Calculated properties

## CuRuO2 (space group R-3m)
DFT-r2SCAN results
remark: the magnetic order is undecided
maximum local magnetic moment: 0.73 μB
spontaneous magnetization: 0.26 T
modulus of the electron spin polarization P(EF): 100 %
energy gain of the FM state over the most stable alternative spin configuration: 3 meV per magnetic atom

## La3Tl5 (space group Cmcm)
r2SCAN+rVV10 results
ΔEf: -0.6 eV/atom

## Pd₂Si (space group P6̄2m, hexagonal)
DFT-PBEsol results
phonon-limited resistivity along the most conductive direction at 300 K: 16.60 uOhm cm
electrical resistivity anisotropy ratio (max/min): 1.39
phonon contribution to the electrical resistivity at 77 K (Ziman formula): 4.05 uOhm cm
phonon-limited TCR at 300 K: 0.35 % per K
Drude transport lifetime τtr at T = 300 K: 12.7 fs
Drude plasma frequency ωp from PBEsol: 4.34 eV
experiment: plasma energy = 2.8 eV (Drude fit to optical constants)

## NiBeAs (space group F-43m)
DFT-r2SCAN results
ΔEf: -0.3 eV/atom